Simulation summary

crystal	space group	system	functional	remark	result	measured
wurtz-stannite Cu2MnSiSe4	-	-	TASK	-	maximum site-projected spin moment 4.397 μ_B	-
C5H10N2O7P2	P-1	at 6 GPa	r2SCAN+D4	-	calculated lowest direct band-gap energy E_dir 5.180 eV	-
Cd6Zn	R-3	-	DFT (r2SCAN)	without LO-TO splitting	maximum zone-center phonon frequency (no LO-TO splitting) 152 cm^-1	-
BaSrLaBiO6	Cm	-	B1WC	-	calculated E_g 3.55 eV	-
Ti3RhCo4Ir4	P2/m	-	DFT (r2SCAN)	-	calculated E_g 0.00 eV	-
CuGa4AlTe8	P-42m	-3% uniaxial strain along [001]	hybrid DFT (HSE06)	-	calculated lowest direct band-gap energy E_dir 1.065 eV; median photon energy of the optical transitions 4.703 eV	-
Sr2Zn3Al5	P-4m2	biaxial ε_∥ = +3%, (110) plane	HSEsol	-	N(E) within ~0.2 eV of E_F 0.319 states/eV per atom	-
NiPbH6	R-3m	-	TPSSh	-	calculated lowest direct band-gap energy E_dir 3.177 eV	-
columbite-type stannic oxide	-	-	hybrid DFT (HSE06)	-	volume per atom 11.8 Å^3/atom	SnO2 (P42/mnm): volume 11.91 Å³/atom (diffraction)
KSmTe2	R-3m	-	MS-PBEl	-	total magnetic moment per atom 1.25 Bohr magnetons per atom	-
Na4GaCl5	C2/m	+2% biaxial strain in the (001) plane	DFT (PBEsol)	-	directionally averaged hole effective mass (harmonic mean) 2.240 m_e; E_strain 2.128 meV atom⁻¹; mean in-plane stress (negative in compression) 0.882 GPa	-
Ba2CoPtN	P4/mmm	at 6 GPa	HISS	-	total magnetic moment per atom 0.00 Bohr magnetons per atom	-
TiAlMo12	P2/m	-	DFT (PBEsol)	-	volume per atom 15.2 Å^3/atom	-
RbSmO2	R-3m	[0001] axis strained by +1.5%, remaining dimensions unchanged	DFT (PBEsol)	-	mean nearest-neighbour distance 2.502 angstrom; min. Sm–1NN distance 2.356 angstrom; largest Sm–ligand distance in the first coordination shell 2.356 angstrom	-
C2N2S3	Pnma	on the lattice of C2N2Se3	HSE06+D3(BJ)	-	calculated lowest direct band-gap energy E_dir 3.918 eV	-
MgPb3Se2Te2	Cmm2	-	DFT (r2SCAN)	-	volume per atom 31.6 Å^3/atom	-
Pb2SnZnS4	Pm	at 2 GPa	DFT (PBEsol)	-	directionally averaged hole effective mass (harmonic mean) 0.453 m_e	-
Ba2CeSnO6	Fm-3m	-	HISS	doubtful	directionally averaged hole effective mass (harmonic mean) 1.061 m_e	-
Pt5Al	Cmmm	-	PET-OMat-S (machine-learned potential)	-	volume per atom 15.2 Å^3/atom	-
NaGeP	P6_3mc	-	HLE16	-	⟨ε_∞⟩ 7.792; long-wavelength refractive index n_∞ averaged over polarisation directions 2.792	-
K4NaLiB2P4	Cm	-	PBEsol+D3	-	directionally averaged hole effective mass (harmonic mean) 1.029 m_e	-
FrLiHgTe2	I-4m2	-	DFT (PBEsol)	-	lowest Γ-point phonon frequency excluding acoustic modes (imaginary reported as negative) 38.52 cm^-1; strong-absorption edge at α = 10 × 10⁴ cm⁻¹ 1.748 eV; 589 nm reflectivity 29.84 %; optical constant n at 589 nm 3.179; extinction coefficient k at 589 nm 0.814; optical constant n at 193 nm 1.086	-
Ca4RhIn3	Pmm2	-	AM05	doubtful: it includes the strain energy of another functional's geometry	formation energy per atom -0.39 eV atom⁻¹	-
Hf3Ti2Se9Te	P3m1	uniaxial [11-20] strain of -3%	r2SCAN+D3(BJ)	-	volume per atom 23.9 Å^3/atom	-
Cr5W2	I4/mmm	-	DFT (r2SCAN)	doubtful: the reference from which the result counts may be unsound	formation energy per atom 0.30 eV atom⁻¹	-
MgCr5Te8	F-43m	-	WC	-	total magnetic moment per atom 1.14 Bohr magnetons per atom	-
Ca2CoO3	Immm	at the lattice parameters of Ca2MnO3	hybrid DFT (HSE06)	-	maximum site-projected spin moment 2.702 μ_B	-
Ir5CoAl4	P4/mmm	at 10 GPa	DFT (r2SCAN)	-	N(E) within ~0.2 eV of E_F 0.274 states/eV per atom; spin polarization near the Fermi level -35.63 %; maximum site-projected spin moment 2.163 μ_B	-
As2Se3	P-3m1	-	PBEsol+D3(BJ)	-	bulk modulus B_0 61 GPa	As2Se3 (amorphous): bulk modulus 14 GPa
SrMnSn3	Pm-3m	-	hybrid DFT (HSE06)	not the ground state	formation energy per atom -0.02 eV atom⁻¹	-
CuAl3	Pm-3m	-	DFT (r2SCAN)	-	volume per atom 14.7 Å^3/atom	-
Cd3Mg3S2Se4	P3m1	[11-20] axis strained by -3%, remaining dimensions unchanged	CAM-B3LYP	-	calculated lowest direct band-gap energy E_dir 4.859 eV	-